Calculated properties

TlSe-type InTlSe<sub>2</sub>
functional: PBE0, Reuss's bound, as under hydrostatic pressure
bulk modulus B<sub>0</sub>: 24 GPa

bismuthinite (Bi2S3) [Pnma]
functional: revPBE+D3
bulk modulus B<sub>0</sub>: 48 GPa
experimental value: bulk modulus = 36.6 GPa

Ti<sub>3</sub>SiC<sub>2</sub> [P6<sub>3</sub>/mmc]
functional: rVV10
bulk modulus B<sub>0</sub>: 179 GPa
experimental value: bulk modulus = 190 GPa

α-Zr
functional: optB86b-vdW
bulk modulus B<sub>0</sub>: 98 GPa
experimental value: bulk modulus = 94.9 GPa (298 K)

TiN (titanium nitride)
functional: AM05
bulk modulus B<sub>0</sub>: 301 GPa
experimental value: bulk modulus = 318 GPa (rock-salt)

ZrW<sub>2</sub>O<sub>8</sub> (zirconium tungsten oxide) [P2<sub>1</sub>3]
functional: B3LYP
bulk modulus B<sub>0</sub>: 95 GPa
experimental value: bulk modulus = 75.5 GPa (alpha, cubic, single crystal, 300 K, pulse-echo ultrasound)

gamma'-MoC
functional: revPBE+D3
bulk modulus B<sub>0</sub>: 356 GPa

fluorite-type In<sub>2</sub>Au, at the r²SCAN equilibrium geometry
functional: RPA
bulk modulus B<sub>0</sub>: 68 GPa